LDA (VWN) gives Cd3Al in P-6m2 (on the lattice of In3Al) (remark: doubtful) a DOS within ~0.2 eV of E_F of 0.376 states/eV per atom and a Fermi-surface average of v_F of 11.19 10⁵ m/s.
PET-OMat-S+D3(BJ) (machine-learned potential) gives InBAl2P4 in Pm (remark: without LO-TO splitting) a top zone-centre optical mode of 650 cm-1.
PBEsol gives VSiC2 in Pm a mean atomic volume of 10 Å^3/atom.
PBE predicts that Zr3Mo3Bi2 in R32 (-1% biaxial strain in the (0001) plane) has a mean atomic volume of 20 Å^3/atom.
Experiment gives SrTiO3 (Pm-3m) at ambient pressure a volume of 11.91 Å³/atom (diffraction). rSCAN gives cubic strontium titanium oxide in Pm-3m (at 4.5 GPa) a mean atomic volume of 12 Å^3/atom.
When GaN (zincblende, F-43m) at ambient pressure is measured, the static permittivity is 9.4 (300 K). PBE gives zinc-blende gallium mononitride in F-43m (at 1.5 GPa) an ε(0) of 11.
r2SCAN gives Ti2Pt2GeSi in Pmn21 a ΔH_f of -1.0 eV/atom.
As measured, unstrained CdGeP2 (chalcopyrite, I-42d) has a density of 4.48 g/cm³. PBEsol gives cadmium germanium diphosphide in R3m (+3% biaxial strain in the (0001) plane) an a-axis length of 4.131 angstrom, a cell parameter along the c axis of 19.26 angstrom, a density of 4.322 g/cc, a nearest-neighbor distance averaged over all atoms of 2.388 angstrom, a shortest Ge–neighbor distance in the first coordination shell of 2.265 angstrom and a longest center-to-vertex distance in the Ge coordination polyhedron of 2.534 angstrom.
PBE+U predicts that Ag2CdVF7 in Imma has a net magnetic moment μ of 0.2 Bohr magnetons per atom.
PBEsol gives Sc2AlGaO6 in Cm (remark: doubtful) a hole conductivity effective mass (directional harmonic mean) of 1.832 m0.
optB88-vdW predicts that half-Heusler ZrPdSn has a compression modulus of 115 GPa.
r²SCAN+D3(BJ)-ATM gives VNbS2Se2 in P3m1 a DOS within ~0.2 eV of E_F of 0.462 states/eV per atom, a degree of spin polarisation around E_F of 9.76 % and a largest atomic spin magnetic moment of 0.947 Bohr magnetons.
PBE gives GeFeH2 in Cmmm a ΔH_f of 0.5 eV/atom.
PBEsol predicts that SnTi2O6 in C2 has a VRH shear modulus G of 8.59 GPa, an isotropic Young's modulus in the Voigt–Reuss–Hill (VRH) scheme of 17.72 GPa, a Hill-averaged Poisson ratio of 0.032, a polycrystalline longitudinal sound velocity of 2.412 km/s and a polycrystalline transverse sound velocity of 1.677 km/s.
Measurements on unstrained ZnTe (P63mc) find a volume of 27.59 Å³/atom (diffraction). r2SCAN gives wurtzite ZnTe in P63mc (+3% biaxial strain in the (0001) plane) a mean atomic volume of 30 Å^3/atom.
PBE predicts that BaSr2Ru3O9 in Cmmm (-1.5% biaxial strain in the (100) plane) has an a-axis length of 5.709 angstrom, a unit-cell parameter b of 16.65 angstrom, a cell parameter along the c axis of 3.943 angstrom, a density of 6.731 g/cc, a nearest-neighbor distance averaged over all atoms of 2.132 angstrom and a shortest Sr–neighbor distance in the first coordination shell of 2.690 angstrom.
PBEsol predicts that TaAl12 in Im-3 has a DOS within ~0.4 eV of E_F of 0.461 states/eV per atom.
PBE gives LiAlZr2O6 in Pmm2 a mean atomic volume of 13 Å^3/atom.
PBE gives Ag3BrI2 in P-3m1 a lowest zone-center optical phonon frequency (negative if imaginary) of 12.10 cm-1.
PBE predicts that CdZn5O6 in Cm (-1% uniaxial strain along [100]) has a longest center-to-vertex distance in the O coordination polyhedron of 2.205 angstrom and a strain averaged over the two transverse directions of 0.359 %.
optB88-vdW predicts that K3NaW2O6 in P-3 has a hole conductivity effective mass (directional harmonic mean) of 2.959 m0.
PBE+U gives V5FeO9F3 in Amm2 a mean atomic volume of 11 Å^3/atom.
r²SCAN+rVV10 predicts that Pt2Ge in P63/mmc has a DOS within ~0.2 eV of E_F of 0.478 states/eV per atom.
LDA gives SrCaZr2O6 in P4/mmm a mean atomic volume of 14 Å^3/atom.
LDA predicts that CuIn2Al3O8 in Cm (+0.8% biaxial strain in the (001) plane) has a net magnetic moment μ of 0.0 Bohr magnetons per atom.
PBEsol predicts that CdZnO2 in R3m (on the lattice of MgZnO2) has a nearest-neighbor distance averaged over all atoms of 1.945 angstrom and an average Cd-site bond length (4 nearest neighbors) of 2.069 angstrom.
In the lab, unstrained CuI (F-43m) shows a static permittivity of 6.5 (experimental value quoted from Hanson et al.). PBE gives wurtzite cuprous iodide in P63mc (+3% uniaxial strain along [0001]) (remark: doubtful) an ε(0) of 8.
MACE-MPA-0 (machine-learned potential) gives Fe in I4/mmm (+1.6% biaxial strain in the (001) plane) a maximum zone-centre phonon frequency ω_max of the modelled cell of 113.3 cm-1.
PET-OMat-S (machine-learned potential) predicts that SrMnTiSe4 in Imma (+1.5% biaxial strain in the (001) plane) has a mean atomic volume of 27 Å^3/atom.
PBE predicts that Cu2NF in P-4m2 (+1.5% biaxial strain in the (001) plane) has a mean atomic volume of 12 Å^3/atom.
GFN1-xTB (tight binding) predicts that GeSi5C5Sn in P3m1 (-0.5% biaxial strain in the (0001) plane) has a mean atomic volume of 13 Å^3/atom.
rigid-ion Morse (force field) predicts that Mg2Zn3O5 in Imm2 (+1% biaxial strain in the (010) plane) has a strain energy E_s of 1.550 meV per atom and an average in-plane stress (tensile positive) of 2.113 GPa.